Calculated properties

Calculations on Ra2AgBr6 (radium silver bromide) (P21/c) with r2SCAN+rVV10 yield a μ_Ag of 0.30 μ_B. With r2SCAN+U, we obtain for CuMnCr2O6 (copper manganese chromium oxide) (P1) a μ_Cu of -0.67 μ_B and a μ_Mn of 2.76 μ_B. Calculations on Rb3PuF6 (rubidium plutonium fluoride) (P21/c) with r²SCAN yield a μ_Pu of 4.37 μ_B. Calculations on intermetallic HfTiIrCu (F-43m) with r²SCAN yield a μ_Ti of 0.06 μ_B. Calculations on intermetallic Pd7Pt (Fm-3m) with r²SCAN yield a μ_Pt of 0.43 μ_B. With r²SCAN, we obtain for intermetallic GdPdIn2 (Cmcm) a μ_Gd of 7.15 μ_B and a μ_Pd of -0.03 μ_B. With r2SCAN+rVV10, we obtain for intermetallic La6ZnBi2 (P-62m) a μ_Zn of -0.07 μ_B. Calculations on C32H28Cl2CuN4 (P-1) with r2SCAN+rVV10 yield a μ_Cu of 0.59 μ_B and a μ_Cl of 0.10 μ_B. With r2SCAN+U, we obtain for MnIn2TiO6 (manganese indium titanium oxide) (R3) a μ_Mn of 4.13 μ_B and a μ_Ti of 0.07 μ_B. Calculations on intermetallic FeNi (P-6m2) with r²SCAN yield a μ_Fe of 2.82 μ_B and a μ_Ni of 0.78 μ_B. As measured, Fe0.5Ni0.5 (alloy, Fm-3m) has an ordered moment of 0.78 μB (single crystal, for Ni, 300 K, disordered, neutron scattering). As measured, FeNi (alloy, Fm-3m) has an ordered moment of 2.6 μB (for Fe, neutron diffuse scattering). Calculations on InCrSbF6 (P1) with r2SCAN+U+rVV10 yield a μ_Cr of 3.00 μ_B. Calculations on Sr3NiRh2O9 (strontium nickel rhodium oxide) (P-3m1) with r2SCAN+U yield a μ_Ni of 1.67 μ_B and a μ_Rh of 0.98 μ_B.